First-principles data

Ni7Al3 (C2/m) by r2SCAN meta-GGA → mean atomic volume 11.1 Å³/atom
Fe4Co (Fmmm) by MEAM (force field) → mean atomic volume 11.6 Å³/atom
NiPt8 (I4/mmm) by DFT (PBEsol) → mean atomic volume 14.6 Å³/atom
ordered Ba0.5Sr0.5ZnO2 (Amm2) by DFT (PBEsol) → mean atomic volume 14.4 Å³/atom
Al6Rh5Ru (Immm) by DFT (PBEsol) → mean atomic volume 13.1 Å³/atom
TlF3 (Pnma) by PET-MAD-S 1.6 (machine-learned potential) → mean atomic volume 12.5 Å³/atom; vs measured: volume = 12.25 Å³/atom (diffraction)
Pt6Ba2GeAs (R-3m) by MACE-MPA-0 (machine-learned potential) → mean atomic volume 22.2 Å³/atom
SnTi4Te8 (F-43m) by DFT (PBEsol) → mean atomic volume 27.3 Å³/atom
Cd2CaCs2S4 (C2/m) by DFT (PBEsol) → mean atomic volume 28.0 Å³/atom
copper(II) metavanadate (CuV2O6) (P-1) by DFT (PBEsol) → mean atomic volume 12.7 Å³/atom
Ru2NiCuLa2Ge4 (C222) by r²SCAN+rVV10 → mean atomic volume 18.1 Å³/atom
Zn4STeSe2 (Pm) by SevenNet-l3i5 (machine-learned potential) → mean atomic volume 24.2 Å³/atom